Calculated properties

Calculations on zircon-type lutetium orthovanadate in I41/amd with revPBE yield a calculated smallest direct gap of 2.91 eV. As measured, LuVO4 (I41/amd) has a band gap of 3.79 eV (normal-incidence reflectance maximum).

With revPBE, we obtain for brucite Mg(OH)2 in P-3m1 a formation enthalpy of -1.6 eV atom⁻¹. Measurements on it find a formation enthalpy of -924.7 kJ/mol, or -1.917 eV/atom (trigonal, 298 K).

With DFT (r2SCAN), we obtain for cubic neodymium zirconate in Fd-3m (remark: the highest of several) an ω_LO(q → 0) of 668 1/cm.

With HSE06+D3, we obtain for orthorhombic La2ZrS5 in Pnma a cell parameter a of 11.248 Å, a unit-cell edge length b of 8.153 Å and a c-axis lattice parameter of 7.266 Å. As measured, it has a = 11.478, b = 8.201, c = 7.38 Å (100 K, diffraction, on the paper's own axes).